Computed values

compound  space group  system  functional  remark  result  experimental value
Pb2SnSTe2  I4/mmm  -  r2SCAN50  -  computed smallest direct gap 2.162 eV  -
Zr4TaC4  I4/m  -  OFR2  -  computed band gap 0.00 eV  -
cubic tin ditelluride (SnTe2)  Pa-3  +3% biaxial strain in the (111) plane  HSE  -  volume 36.9 Å³ per atom  -
monoclinic LiH3O2  C2/m  +0.75% biaxial strain in the (001) plane  r2SCAN+D3(BJ)  -  volume 7.2 Å³ per atom  unstrained LiH3O2 (C2/m): volume = 7.59 Å³/atom (diffraction)
monoclinic Ru2O2BrF3  C2  -  rev-vdW-DF2  -  volume 15.3 Å³ per atom  -
BeHgMgS3  Imm2  -  r²SCAN  -  electron effective mass 0.24 electron masses  -
WMn2Al  P4/mmm  on the lattice of WMn2In  GGA-PBEsol  -  orbital moment of the most magnetic element 0.031 μB  -
TiNb4  I4/m  at 6 GPa  r²SCAN  -  volume 17.2 Å³ per atom  -
monoclinic Lu2AlNbO7  Cm  +0.8% biaxial strain in the (001) plane  r²SCAN  -  volume 14.3 Å³ per atom  -
monoclinic AgSeO2F  P2_1/m  -  mBJ  doubtful  hole mass (harmonic mean over directions) 3.247 m_e  -
tetragonal MgGeBi2  P4/mmm  on the lattice of MgSnBi2  rSCAN  doubtful  density of states within about 0.2 eV of the Fermi level 0.500 states/eV per atom; mean Fermi velocity 9.236 10⁵ m/s  -
orthorhombic C5H3At2N  Fmm2  -  r2SCAN+rVV10  -  formation energy 0.09 eV per atom  -
corundum-type Mg4Ta2O9  -  -2% biaxial strain in the (11-20) plane  GGA-PBEsol  -  strain normal to the (11-20) plane 1.482 %  -
hexagonal CuAg6Bi2  P-62m  -  SG4  -  formation energy 0.13 eV per atom  -
CaPdSn2  Cmcm  -  rev-vdW-DF2  doubtful: it includes the strain energy of another functional's geometry  formation energy -0.62 eV per atom  -
cubic WCu3  Fm-3m  -2.4% biaxial strain in the (001) plane  GGA-PBEsol  -  mean Fermi velocity 3.446 10⁵ m/s; energy relative to the unstrained cell 0.740 meV/atom; mean in-plane stress, positive in tension -0.073 GPa  -